{"compound": "Pt2PdRb2S4", "space_group": "Fmmm, no. 69", "method": "DFT-HSE06", "computed least direct gap [eV]": 1.82, "computed band gap with spin-orbit coupling [eV]": 1.77, "computed least direct gap with spin-orbit coupling [eV]": 1.77}
{"compound": "6H-Ru2GdBa3O9", "method": "DFT-HSE06", "computed least direct gap [eV]": 1.55}
{"compound": "hollandite TiO2", "space_group": "I4/m", "method": "DFT-HSE06", "computed least direct gap [eV]": 4.25, "computed band gap with spin-orbit coupling [eV]": 4.21, "measured": "TiO2 (anatase, I41/amd): smallest direct gap 3.98 eV (experiment quoted from earlier work), band gap 3.2 eV"}
{"compound": "MgMnF4", "space_group": "Cm", "method": "DFT-HSE06", "computed least direct gap [eV]": 5.94}